First-principles data

At the r²SCAN+D4 level, TiSb$_{2}$O$_{6}$ [P3] shows a volumetric mass density of 5.44 g/cm3.

According to DFT (r2SCAN), La2FeMoO6 [P21/c] has a magnetic moment per atom of 0.20 μB/atom.

At the r²SCAN+U level, Li$_{2}$MnO$_{3}$ [Cmc2$_{1}$] (remark: the magnetic order is undecided) shows a highest magnetic moment on any atom of 2.61 Bohr magnetons, a J$_{s}$ of 0.70 T and an energy of the lowest non-ferromagnetic order relative to the ferromagnetic state of 0.0 meV per magnetic atom. In the lab, Li2MnO3 (monoclinic layered honeycomb, C2/m) shows an ordered moment of 2.29 μB (single crystal, for Mn, 10 K, single-crystal neutron diffraction).

According to DFT (PBEsol), BaZnGe$_{2}$Se$_{6}$ [P1] has an average volume per atom of 25.8 Å³/atom.

According to r²SCAN+rVV10, Tl$_{2}$EuF$_{8}$ [I4/mmm] has a volumetric mass density of 7.16 g/cm3, an E$_{coh}$ of 3.97 eV per atom and a N(E$_{F}$) of 0.57 per eV per atom.

At the DFT (r2SCAN) level, Y$_{2}$Co$_{2}$SnC [Immm] shows a magnetic moment per atom of 0.00 μB/atom.

According to DFT (PBE), alpha-MoB2 [P6/mmm] has a bulk modulus B of 304 GPa. As measured, MoB2 (P6/mmm) has a bulk modulus of 317 GPa (powder, synchrotron XRD in a diamond anvil cell to 32.1 GPa).

At the DFT (PBEsol) level, M-type LuTaO4 [C2/c] shows a fully quasi-harmonic average linear thermal expansivity at 300 K using the PBEsol functional of 7.6 10⁻⁶/K and a fraction of the positive contribution to thermal expansion canceled by modes with negative Grüneisen parameters at 300 K (PBEsol) of 0.0 %.

At the r²SCAN+rVV10 level, Y$_{3}$O$_{3}$ICl$_{2}$ [C2/m] shows an average volume per atom of 20.9 Å³/atom.

At the DFT (r2SCAN) level, lithium zinc silicate (Li$_{2}$ZnSiO$_{4}$) [C222$_{1}$] shows an average volume per atom of 10.6 Å³/atom.

According to HSEsol, BaCdSb$_{2}$ [I4/mmm] has an average volume per atom of 30.9 Å³/atom.

At the DFT (r2SCAN) level, YbPdIn$_{2}$ [Cmcm] shows an E$_{form}$ of -0.73 eV per atom.

According to hybrid DFT (HSE06), LiCu2F6 [P42/mnm] has a calculated band gap of 1.40 eV.

At the DFT (PBE) level, KNiAsO4 [R-3] shows an average volume per atom of 15.2 Å³/atom.

At the r²SCAN+U level, fresnoite-type Rb$_{2}$V$_{3}$O$_{8}$ (remark: the magnetic order is undecided) shows a magnetic moment per atom of 0.08 μB/atom.

At the DFT (r2SCAN) level, Th$_{2}$OsSi$_{3}$ [P6/mmm] shows an E$_{form}$ of -0.80 eV per atom.